Calculated properties

FeGaMgO4 (space group #74) by DFT-HSE06 -> calculated minimum direct band gap 3.65 eV
MgCdGe2As4 (space group I-4), Ge on Mg's site by r2SCAN+rVV10, against HSE06's band edges -> donor ionisation energy (EC − ED) 0.24 eV, depth of the deepest CTL from the closest band edge 0.42 eV
CuGaTeSe (space group Cc) by DFT-r2SCAN -> mean atomic volume 24.5 Å3/atom
GeHgTe (space group #156) by r2SCAN+rVV10 -> calculated electronic band gap 0.00 eV
LaWN3 (space group R3c) by an optimally tuned hybrid (PBE-based, with a spin-orbit correction) -> calculated Eg^dir − Eg (optimally tuned hybrid) 0.24 eV
Ga2SeSi (space group #122) by HSE06+D3 -> ΔHf -0.28 eV/atom
Hf2KN3 (space group #63) by DFT-r2SCAN -> ΔHf -1.46 eV/atom
CdSSe4Zn4 (space group #44) by a hybrid's calculation of manganese's light (HSE06 ΔSCF on r2SCAN+U's structure, scaled to measurement) -> photon energy of Mn(II) emission 2.191 eV
BiCu3S4 (space group #121) by DFT-r2SCAN -> mean atomic volume 20.2 Å3/atom
La2O4Sr (space group #227) by DFT-r2SCAN -> incompressibility 95 GPa
AsErTe (space group #62) by derived from HSE06, and from the study of doping limits (r2SCAN, against HSE06's band edges) -> width of the Fermi-level window between the doping limits 1.27 eV
Cd2Hg2MgTe5(101) surface (space group #119) by r2SCAN+rVV10 -> E_surf 0.39 J/m2
CeHf5O36Sr24 (space group #147) by r2SCAN0 -> magnetization M 0.00 μB/atom
cubic strontium metagermanate by DFT-HSE06 -> calculated minimum direct band gap 2.73 eV, calculated energy gap including spin-orbit interaction 2.00 eV [measured: smallest direct gap = 3.5 eV (cubic perovskite), band gap = 2.7 eV (cubic perovskite)]
MoSb2Se (space group #14) by DFT-r2SCAN -> mean atomic volume 25.4 Å3/atom
BC27Zr27 (space group #156), no spin by DFT-r2SCAN -> mean atomic volume 13.0 Å3/atom
Co2Be (space group I4/mmm), (110) surface by DFT-r2SCAN -> E_surf 2.57 J/m2
Ba2MnO4(001) surface (space group #62), slab: large by RPBE (remark: relaxed again into space group P2_1/c, with a volume 10% larger than its try's) -> DFT-RPBE adsorption energy E_ads of S -0.62 eV
Bi2Pm (space group #62) by DFT-r2SCAN -> ΔHf -0.74 eV/atom
B4OsY (space group #55) by r2SCAN+rVV10 -> incompressibility 247 GPa
LaAu3Zn2 (space group P6/mmm) by DFT-r2SCAN -> modulus of rigidity 37 GPa, Young's modulus E 100 GPa
CsGaS2-mC16(010) surface by DFT-r2SCAN -> adsorption energy of the undissociated CH4 molecule with the r²SCAN meta-GGA -0.08 eV
Cu2HfSe3 (space group #12) by DFT-r2SCAN -> magnetization M 0.00 μB/atom
UFe4Al8 (space group I4/mmm), (001) surface by DFT-r2SCAN -> E_surf 1.95 J/m2
AlCuS4Zn2 (space group #121) by DFT-r2SCAN -> ΔHf -0.98 eV/atom
Ca2CoO7Si2 (space group #113) by DFT-r2SCAN -> incompressibility 97 GPa
Cd2Se3Zn (space group #9) by DFT-r2SCAN -> modulus of rigidity 19 GPa, Young's modulus E 51 GPa
Bi2(SeO3)3 (space group P21/c), (100) surface by DFT-r2SCAN -> E_surf 0.21 J/m2
Cs5IP2 (space group #140) by r2SCAN+rVV10 -> mass density 4.03 g/cc, decomposition energy (negative if stable) 9 meV atom⁻¹, E_coh 2.33 eV/atom
TeZr7 (space group #225) by r2SCAN with the RPA's correction -> average E_f of a set of vacancies after RPA correction 2.13 eV
In3Sr (space group #194) by r2SCAN+rVV10 -> ΔHf -0.43 eV/atom
CaO12S3Ti (space group #161) by DFT-r2SCAN -> incompressibility 63 GPa